compound & space group & case & experiment & functional & remark & result \\
\hline
RbInS$_2$(110) slab & I$\bar{4}$2d, no. 122 & 5.2 Å film & - & GGA-PBEsol & - & ionisation energy 4.90 eV \\
Y$_2$BiSb$_3$O$_8$Br$_2$ & I4mm, no. 107 & - & - & r²SCAN & - & effective mass of electrons 0.27 m_0 \\
KSb$_2$ & C2/m, no. 12 & - & - & HSE06@PBE & - & calculated minimum direct energy gap 1.186 eV \\
PtCuAl$_3$ & P3m1, no. 156 & - & - & PET-OMAD-S (machine-learned potential) & - & formation energy per atom -0.59 eV per atom \\
AlN & F-43m & (110) surface, 9.3 Å film & AlN (P63mc): electron affinity 1.9 eV & WC & - & CBM depth below vacuum 3.13 eV \\
D0c Pt$_3$Al(101) slab & - & 4.5 Å film & - & PET-OMAD-S (machine-learned potential) & - & surface energy σ 1.71 J m-2 \\
Pd2In3 & P-3m1 & - & - & GGA-PBE & - & average volume per atom 20.6 Å3/atom \\
CoNiSi$_4$(101) slab & P4/mmm, no. 123 & 9.2 Å film & - & GGA-PBE & - & work function 5.01 eV \\
CuZn & R-3m & - & CuZn (Pm-3m): volume 12.77 Å³/atom (diffraction) & GGA-PBEsol & - & average volume per atom 12.4 Å3/atom \\
NiB(001) slab & Cmcm, no. 63 & 8.9 Å film & - & GGA-PBE & - & work function 5.06 eV \\
ordered CaSn$_{0.5}$Ge$_{0.5}$(010) slab & Amm2, no. 38 & 9.4 Å film & - & GGA-PBE & - & work function 3.47 eV \\
Ba2SrPbO & P4/mmm & - & - & r²SCAN & doubtful: the cell and its end members may not have kept one structure & ΔE$_{mix}$ vs. Pm$\bar{3}$m Ba$_3$PbO and Pm$\bar{3}$m Sr$_3$PbO 23.65 meV atom⁻¹ \\
cubic perovskite SrTiO$_3$ & - & - & band gap 3.3 eV (cubic perovskite, indirect, approximate) & r²SCAN & - & calculated largest energy gap near the Fermi level 2.261 eV; calculated highest occupied to lowest unoccupied eigenvalue gap 2.261 eV \\
Nb$_6$BC$_3$ & Amm2, no. 38 & - & - & PET-OMAD-S (machine-learned potential) & - & average volume per atom 11.9 Å3/atom \\
Cd2HgS2Te & P3m1 & (11-20) surface, 6.4 Å film & - & PW91 & - & ionisation energy 5.58 eV \\
CdAs2O6 & P-31m & neutral As interstitial, 27-atom cell, from the pure elements & - & r²SCAN+rVV10 & doubtful: it includes the strain energy of another functional's geometry & defect formation enthalpy ΔH$_f$ 5.72 eV \\
Ba$_2$ScTaO$_6$ & P4/mmm, no. 123 & $\mathrm{V_{O}}^{0}$ center (next to 2 Sc), 30-atom cell & - & GGA-PBE & - & mean outward relaxation of the nearest neighbours around the defect 0.097 Å; maximum host-atom displacement 0.172 Å \\
SrCu$_2$S$_2$(101) slab & I4/mmm, no. 139 & 10.7 Å film & - & GGA-PBEsol & - & average nearest-neighbor distance 2.425 Å; extent of the slab's atomic coordinates along the surface normal 9.754 Å; closest atom–atom distance 2.237 Å \\
WNbS$_3$Te & P3m1, no. 156 & $\mathrm{V_{S}}^{0}$ center (site 2 of 3), 24-atom cell & - & r²SCAN+rVV10 & doubtful & electronic density of states near the Fermi level (within about 0.4 eV) 0.542 states/eV per atom \\
Sn$_2$SiGe$_3$(11$\bar{2}$0) slab & P3m1, no. 156 & 4.2 Å film, hydrogen-capped & - & rev-vdW-DF2 & - & CBM depth below vacuum 3.29 eV \\
ScInAl2O6 & R3 & - & - & revPBE & - & average volume per atom 10.5 Å3/atom \\
rock-salt EuS & - & - & - & GGA-PBE & - & electronic density of states near the Fermi level (within about 0.4 eV) 0.883 states/eV per atom; spin polarisation near the Fermi level 81.53 %; largest local spin magnetic moment μ$_{spin}$ 6.564 μB \\
SrBiO$_2$Cl(100) slab & Cmcm, no. 63 & 5.7 Å film & - & r²SCAN & - & average nearest-neighbor distance 2.368 Å; extent of the slab's atomic coordinates along the surface normal 9.142 Å; closest atom–atom distance 2.057 Å \\
CrGe$_2$Se$_3$ & Immm, no. 71 & - & - & SCAN & - & magnetic moment per atom 0.67 μB/atom \\
fcc Au(111) slab & - & 11.8 Å film & - & r²SCAN & - & average nearest-neighbor distance 2.904 Å; extent of the slab's atomic coordinates along the surface normal 9.498 Å; closest atom–atom distance 2.894 Å \\
CsSrCl$_3$(110) slab & Cmcm, no. 63 & 16.5 Å film & - & PBE+D3 & doubtful: it includes the strain energy of another functional's geometry & surface energy σ 0.40 J m-2 \\
LuTiB$_2$O$_6$ & R$\bar{3}$, no. 148 & - & - & SCAN & doubtful: it includes the strain energy of another functional's geometry & ΔE$_{mix}$ vs. R$\bar{3}$c LuBO$_3$ and R$\bar{3}$c TiBO$_3$ 12.69 meV atom⁻¹ \\
Bi$_3$Sb(010) slab & Cm, no. 8 & 6.8 Å film & - & PET-OMAD-S (machine-learned potential) & - & surface energy σ 0.54 J m-2 \\
HfSnS4 & P-3m1 & neutral S vacancy (next to 3 Sn), 24-atom cell & - & HSE & - & calculated largest energy gap near the Fermi level 1.194 eV; calculated highest occupied to lowest unoccupied eigenvalue gap 1.194 eV \\
Zr$_2$Al(101) slab & I4/mcm, no. 140 & 16.9 Å film & - & GGA-PBE & - & electronic density of states near the Fermi level (within about 0.2 eV) 1.143 states/eV per atom \\
NaLiTa2O6 & Cmmm & - & - & GGA-PBE & doubtful: it includes the strain energy of another functional's geometry & formation energy per atom -2.71 eV per atom \\
WFeCo$_2$P$_2$(100) slab & Pmn2$_1$, no. 31 & 5.4 Å film & - & GGA-PBEsol & - & electronic density of states near the Fermi level (within about 0.2 eV) 0.942 states/eV per atom; spin polarisation near the Fermi level -3.26 %; largest local spin magnetic moment μ$_{spin}$ 1.309 μB \\